Simulation summary

[HSE06] SrH12O6Cl2 [P321], Te substituting for Cl, 1 in 4: calculated largest gap near E_F = 2.670 eV, calculated E_LUMO − E_HOMO = 1.718 eV, total magnetization of the cell = 1 Bohr magnetons, maximum local spin moment = 0.418 Bohr magnetons
[HSE06] Ti4Fe3Ni [Pmmm]: DOS within ~0.4 eV of E_F = 0.492 states/eV per atom
[HSE06] Ta4Mn (110) [I4/m], 15.3 Å thick: work function = 4.17 eV
[r2SCAN] NiV2Se4 (010) [C2/m], 6.7 Å thick: mean nearest-neighbor separation = 2.344 Å, extent of the slab's atomic coordinates along the surface normal = 5.582 Å, minimum interatomic distance = 2.269 Å
[HSEsol] Sr2CdTeO6 [C2/m]: calculated energy band gap = 3.39 eV [observed: Sr2CdTeO6 (P21/c): band gap = 3.8 eV (powder, diffuse reflectance)]
[PBEsol] Hf2V2C3 [C2/m] (remark: without LO-TO splitting): highest-frequency Γ mode without LO–TO splitting = 720 cm-1
[PBEsol+SOC] Li2UN2 (11-20) [P-3m1], 6.9 Å thick: DOS within ~0.2 eV of E_F = 0.993 states/eV per atom, maximum local spin moment = 1.471 Bohr magnetons, maximum absolute m_orb over all atomic sites = 1.269 Bohr magnetons
[WC] In6BiSb2Se3 [C2/m]: DOS within ~0.4 eV of E_F = 0.339 states/eV per atom
[PBEsol+DMFT] MgTiFe4 [F-43m], silver incorporated on the magnesium sublattice, 1 out of 4: largest local d moment surviving at long times in the paramagnet = 1.298 Bohr magnetons, maximum equal-time d-shell moment = 2.147 Bohr magnetons
[r2SCAN] Mg3ZnIn2 (110) [P4/mmm], 4.4 Å thick: γ_surf = 0.69 J/m²
[PET-MAD-S 1.6+D3(BJ) (machine-learned potential)] In4TeS3 [Pm]: mean atomic volume = 25.8 Å³/atom
[mBEEF] MgHN [Ama2]: mean atomic volume = 9.5 Å³/atom [observed: MgHN (P6/m): volume = 11.87 Å³/atom (300 K, diffraction)]